First-principles data

revPBE+D3(BJ) predicts that a neutral vacancy on the antimony sublattice (site 3 of 3) in BiSb3Se2Te4 (No. 8) (30-atom cell, from the pure elements) (remark: doubtful: it includes the strain energy of another functional's geometry) has an energy of formation of 2.4 eV.
EAM (force field) gives AlNi (No. 123) an average volume per atom of 11 Å3/atom. Experimentally, AlNi (Pm-3m) has a volume of 11.96 Å³/atom (diffraction).
PET-OMat-S (machine-learned potential) predicts that ordered GaSb0.75As0.25 (No. 215) has a B_0 of 47 GPa.
LDA predicts that substitutional nitrogen on the sulfur site in MgSn2SSe2 (No. 164) (1 in 4) (remark: doubtful: it includes the strain energy of another functional's geometry) has a substitution energy of 2.5 eV.